Simulation summary

According to PET-MAD, harmonic, on a structure that the potential relaxed and DFT didn't, Nb4SnB2 [I4/mcm] (element: Sn) has a lowest zone-center optical phonon frequency (MLIP, imaginary shown as negative) of 70 cm⁻¹, a MLIP highest zone-center phonon frequency without the non-analytical correction of 795 cm⁻¹, a lowest phonon frequency at cell-doubling wavevectors from a machine-learning potential (negative if imaginary) of 64 cm⁻¹, a wavenumber of the largest imaginary mode from a machine-learned force field (written as negative, 0 if absent) of 0 cm⁻¹, a phonon ω_max (MLIP) of 795 cm⁻¹ and a ⟨ωph⟩ (ML potential) of 294 cm⁻¹.
According to a learned potential, harmonic, on a structure that the potential relaxed and DFT didn't, KNa3Be2F8 [P-3] has a lowest zone-center optical phonon frequency (MLIP, imaginary shown as negative) of 53 cm⁻¹, a MLIP highest zone-center phonon frequency without the non-analytical correction of 953 cm⁻¹, a lowest phonon frequency at cell-doubling wavevectors from a machine-learning potential (negative if imaginary) of -20 cm⁻¹, a wavenumber of the largest imaginary mode from a machine-learned force field (written as negative, 0 if absent) of -20 cm⁻¹ and a phonon ω_max (MLIP) of 1000 cm⁻¹.
According to PET-OMAD, harmonic (on a structure that the potential relaxed and DFT didn't), CsRbP2Se6 [Imm2] (element: Rb) has a lowest zone-center optical phonon frequency (MLIP, imaginary shown as negative) of 31 cm⁻¹, a MLIP highest zone-center phonon frequency without the non-analytical correction of 494 cm⁻¹, a lowest phonon frequency at cell-doubling wavevectors from a machine-learning potential (negative if imaginary) of -20 cm⁻¹, a wavenumber of the largest imaginary mode from a machine-learned force field (written as negative, 0 if absent) of -20 cm⁻¹ and a phonon ω_max (MLIP) of 502 cm⁻¹.
According to a learned potential, harmonic, on a structure that the potential relaxed and DFT didn't, Tl2Cu2ZrS4 [C2/m] (element: Tl) has a lowest zone-center optical phonon frequency (MLIP, imaginary shown as negative) of 34 cm⁻¹, a MLIP highest zone-center phonon frequency without the non-analytical correction of 327 cm⁻¹, a lowest phonon frequency at cell-doubling wavevectors from a machine-learning potential (negative if imaginary) of 24 cm⁻¹, a wavenumber of the largest imaginary mode from a machine-learned force field (written as negative, 0 if absent) of 0 cm⁻¹, a phonon ω_max (MLIP) of 330 cm⁻¹ and a ⟨ωph⟩ (ML potential) of 158 cm⁻¹.
According to a learned potential, harmonic, on a structure that the potential relaxed and DFT didn't, Ga3SbO7 [R-3c] (element: Sb) has a lowest zone-center optical phonon frequency (MLIP, imaginary shown as negative) of -85 cm⁻¹, a MLIP highest zone-center phonon frequency without the non-analytical correction of 851 cm⁻¹, a lowest phonon frequency at cell-doubling wavevectors from a machine-learning potential (negative if imaginary) of -51 cm⁻¹, a wavenumber of the largest imaginary mode from a machine-learned force field (written as negative, 0 if absent) of -85 cm⁻¹ and a phonon ω_max (MLIP) of 861 cm⁻¹.
At the a learned potential, harmonic, on a structure that the potential relaxed and DFT didn't level, KPt2Te2 [R-3m] (element: Te) shows a lowest zone-center optical phonon frequency (MLIP, imaginary shown as negative) of 92 cm⁻¹, a MLIP highest zone-center phonon frequency without the non-analytical correction of 187 cm⁻¹, a lowest phonon frequency at cell-doubling wavevectors from a machine-learning potential (negative if imaginary) of 22 cm⁻¹, a wavenumber of the largest imaginary mode from a machine-learned force field (written as negative, 0 if absent) of 0 cm⁻¹, a phonon ω_max (MLIP) of 189 cm⁻¹ and a ⟨ωph⟩ (ML potential) of 124 cm⁻¹.
According to a learned potential, harmonic, on a structure that the potential relaxed and DFT didn't, Mo2Tc3Au3Zn4 [P4/mmm] has a lowest zone-center optical phonon frequency (MLIP, imaginary shown as negative) of 43 cm⁻¹, a MLIP highest zone-center phonon frequency without the non-analytical correction of 260 cm⁻¹, a lowest phonon frequency at cell-doubling wavevectors from a machine-learning potential (negative if imaginary) of 10 cm⁻¹, a wavenumber of the largest imaginary mode from a machine-learned force field (written as negative, 0 if absent) of 0 cm⁻¹, a phonon ω_max (MLIP) of 280 cm⁻¹ and a ⟨ωph⟩ (ML potential) of 146 cm⁻¹.
According to PET-MAD, harmonic (on a structure that the potential relaxed and DFT didn't), BaMg2Tl2 [I4/mmm] (element: Ba) has a lowest zone-center optical phonon frequency (MLIP, imaginary shown as negative) of 52 cm⁻¹, a MLIP highest zone-center phonon frequency without the non-analytical correction of 211 cm⁻¹, a lowest phonon frequency at cell-doubling wavevectors from a machine-learning potential (negative if imaginary) of 43 cm⁻¹, a wavenumber of the largest imaginary mode from a machine-learned force field (written as negative, 0 if absent) of 0 cm⁻¹, a phonon ω_max (MLIP) of 217 cm⁻¹ and a ⟨ωph⟩ (ML potential) of 115 cm⁻¹.
According to PET-MAD, harmonic (on a structure that the potential relaxed and DFT didn't), wurtzite InP [P63mc] has a lowest zone-center optical phonon frequency (MLIP, imaginary shown as negative) of 54 cm⁻¹, a MLIP highest zone-center phonon frequency without the non-analytical correction of 322 cm⁻¹, a lowest phonon frequency at cell-doubling wavevectors from a machine-learning potential (negative if imaginary) of 44 cm⁻¹, a wavenumber of the largest imaginary mode from a machine-learned force field (written as negative, 0 if absent) of 0 cm⁻¹, a phonon ω_max (MLIP) of 340 cm⁻¹ and a ⟨ωph⟩ (ML potential) of 202 cm⁻¹. Experiment gives InP (zinc blende (B3), F-43m) a highest zone-centre phonon of 306.9 cm⁻¹ (confocal micro-Raman).
According to PET-MAD, harmonic, on a structure that the potential relaxed and DFT didn't, BaCd2Pb2 [I4/mmm] (element: Ba) has a lowest zone-center optical phonon frequency (MLIP, imaginary shown as negative) of 32 cm⁻¹, a MLIP highest zone-center phonon frequency without the non-analytical correction of 152 cm⁻¹, a lowest phonon frequency at cell-doubling wavevectors from a machine-learning potential (negative if imaginary) of -5 cm⁻¹ and a phonon ω_max (MLIP) of 155 cm⁻¹.
At the a learned potential, harmonic, on a structure that the potential relaxed and DFT didn't level, Ba2AlTaO6 [Fm-3m] shows a lowest zone-center optical phonon frequency (MLIP, imaginary shown as negative) of 144 cm⁻¹, a MLIP highest zone-center phonon frequency without the non-analytical correction of 802 cm⁻¹, a lowest phonon frequency at cell-doubling wavevectors from a machine-learning potential (negative if imaginary) of 94 cm⁻¹, a wavenumber of the largest imaginary mode from a machine-learned force field (written as negative, 0 if absent) of 0 cm⁻¹, a phonon ω_max (MLIP) of 802 cm⁻¹ and a ⟨ωph⟩ (ML potential) of 342 cm⁻¹.
According to a learned potential, harmonic, on a structure that the potential relaxed and DFT didn't, CePtN [P4/nmm] has a lowest zone-center optical phonon frequency (MLIP, imaginary shown as negative) of 46 cm⁻¹, a MLIP highest zone-center phonon frequency without the non-analytical correction of 546 cm⁻¹, a lowest phonon frequency at cell-doubling wavevectors from a machine-learning potential (negative if imaginary) of -31 cm⁻¹, a wavenumber of the largest imaginary mode from a machine-learned force field (written as negative, 0 if absent) of -31 cm⁻¹ and a phonon ω_max (MLIP) of 670 cm⁻¹.